Simulation summary

With DFT (LDA), we obtain for CsCrTe2 (space group R3m) (pressurized to 0.5 GPa) a largest local magnetic moment (spin contribution) of 2.787 μ_B, a magneto-crystalline anisotropy energy per atom (positive values indicate an easy axis) of 0.066 meV per atom, a magnetocrystalline anisotropy energy density (positive for an easy axis) of 0.361 MJ/m³ and an orbital contribution to the magnetic moment of the most magnetic element of 0.050 μ_B. Calculations on α-NiMoO4 with optB88-vdW yield a largest local magnetic moment (spin contribution) of 1.540 μ_B. Experimentally, it has an ordered moment of 1.62 μB (for Ni, 1.5 K, neutron powder diffraction).